Simulation summary

## Mo3ReS8 [P-6m2, #187], +1% biaxial strain parallel to (0001)
PBE+D3(BJ) results
magnetic moment: 0.0 μB/atom

## HgS3Se2Zn4 [Cm, #8], +2% biaxial strain parallel to (0001)
PBEsol results
remark: doubtful: the gap is so narrow that the bands may be inverted
electron effective mass: 0.07 m_e

## rhenium trioxide (ReO3) [P6_322, #182], +1.5% biaxial strain parallel to (0001)
PBEsol results
lowest optical phonon at the zone centre (negative if imaginary): 202.8 cm⁻¹

## alpha-molybdenum disilicide, +2% biaxial strain parallel to (110)
CHGNet 0.3.0 (machine-learned potential) results
volume: 14 Å³/atom
observed: unstrained MoSi2 (I4/mmm): volume = 13.42 Å³/atom (diffraction)

## Ga2S2Te [I41md], +3.6% biaxial strain in the (001) plane, other dimensions held
PBEsol results
mean distance to the nearest neighbour: 2.362 Å
shortest distance from Ga to its first shell of neighbours: 2.306 Å
longest distance from Ga to its first shell of neighbours: 2.586 Å

## Sc2Bi2As3I3 [C2/m]
PBE+D3(BJ) results
volume: 29 Å³/atom

## westerveldite (iron arsenide), -1.2% biaxial strain parallel to (010)
PBE results
remark: doubtful
density of states within about 0.2 eV of the Fermi level: 0.362 states/eV per atom

## Cu2O3Sr [Cmmm, #65], under 1.5 GPa pressure
LDA results
remark: without LO-TO splitting
highest zone-center phonon: 630 cm-1

## Al3PAs2 [Imm2], -0.5% uniaxial strain along [010]
HSE06@PBE results
calculated smallest direct gap: 2.278 eV

## Sr2NbSnO6 [P4/mmm]
SevenNet-l3i5 (machine-learned potential) results
lowest optical phonon at the zone centre (negative if imaginary): 44.23 cm⁻¹

## gallium antimonide (GaSb) [Pm-3m, #221]
MACE-MPA-0 (machine-learned potential) results
volume: 23 Å³/atom

## Al2SSe [Pmn2_1, #31]
MACE-MPA-0 (machine-learned potential) results
remark: doubtful: it relaxed to a cell whose proportions differ from the given one's by over 8%
formation energy: -0.7 eV/atom

## CDy2F2 [P-3m1, #164]
WC results
density of states within about 0.2 eV of the Fermi level: 2.138 states/eV per atom
spin polarisation near the Fermi level: -99.70 %
largest spin moment on one atom: 4.829 μB

## W [Im-3m]
PBE results
bulk modulus: 305 GPa
observed: bulk modulus = 310 GPa (bcc)

## HSi [P-3m1, #164]
LDA results
lowest optical phonon at the zone centre (negative if imaginary): 379.2 cm⁻¹

## CGeSn2 [R3m, #160]
PET-MAD-S 1.6 (machine-learned potential) results
bulk modulus: 72 GPa